formula; space group; system; observed; functional; remark; top zone-centre optical mode [cm⁻¹]
Sr3InO; Pm-3m; on the lattice of Ba3InO; -; HSE06; without LO-TO splitting; 182
AgCuSc2Se4; I-42m; -; -; PBEsol; without LO-TO splitting; 272
monoclinic BiSeBr; P2₁/m; -; BiSeBr (Pnma): highest zone-centre phonon 180 cm⁻¹ (film, Raman); r2SCAN+D3(BJ); without LO-TO splitting; 183
tetragonal Ni₃Nb₂Mg; P4/mmm; cell parameters taken from MgNb₂Ir₃; -; HISS; without LO-TO splitting; 197